DFT results

Calculations on fluorite TiO2 with LDA yield a volume of 9 Å³ per atom. Experimentally, TiO2 (P42/mnm) has a volume of 10.38 Å³/atom (diffraction).

With PBE, we obtain for Sn3HfO8 in P2/m a volume of 13 Å³ per atom.

With PET-OMat-S (machine-learned potential), we obtain for ordered Hg0.4Cd0.6S0.4Se0.6 in R3m a volume of 29 Å³ per atom.

Calculations on Pd2AgSn2 in P3m1 with PBE yield a volume of 20 Å³ per atom.

Calculations on Ir2Pd in I4/mmm with LDA yield a volume of 14 Å³ per atom.

Calculations on Cu with SCAN yield a volume of 11 Å³ per atom. In experiments on it, the volume is 11.81 Å³/atom (diffraction).

With PBEsol, we obtain for Bi2O2Se in I4/mmm (-2.4% uniaxial strain along [001]) a volume of 18 Å³ per atom. In the lab, unstrained Bi2O2Se (I4/mmm) shows a volume of 18.49 Å³/atom (diffraction).

With r²SCAN, we obtain for TiSi2O6 in C2 (+1% uniaxial strain along [010]) a volume of 14 Å³ per atom.

Calculations on ordered HgSe0.5Te0.5 in P3m1 with r²SCAN yield a volume of 33 Å³ per atom.

With r2SCAN+rVV10, we obtain for SnC in P3m1 a volume of 16 Å³ per atom.

Calculations on Ge9Si5 in R3m with PBEsol yield a volume of 22 Å³ per atom.

With r²SCAN, we obtain for La5Pb3 in P6_3/mcm a volume of 36 Å³ per atom.